Simulation summary

Formula  Space group  Method  Result  expt.
Na2ZnSiS4  I-4  DFT-HSE06  computed energy gap 4.4 eV  -
InVF3  C2/m  r2SCAN+U  atomic volume 19 Å³ per atom  -
TiTaMoB7  R-3m  DFT-r2SCAN  density ρ 7.67 g/cm3; E_hull (compound itself excluded from the hull) 45 meV/atom; crystal binding energy relative to isolated atoms 6.83 eV per atom; total DOS at the Fermi energy 0.25 per eV per atom  -
ZnTe  P-43m  DFT-PBE  atomic volume 29 Å³ per atom  ZnTe (F-43m): volume 28.22 Å³/atom (diffraction)
Cs3Au3SbAs  P21/m  r2SCAN+rVV10  net magnetic moment μ 0.0 μB per atom  -
Li2Mn2O5  P-1  DFT-r2SCAN  enthalpy of formation -2.1 eV per atom  -
Pb2CrOsO6  R-3  r2SCAN+rVV10  net magnetic moment μ 0.0 μB per atom  -
NaSnN  P63mc  DFT-PBE  atomic volume 18 Å³ per atom  volume 17.44 Å³/atom (220 K, diffraction)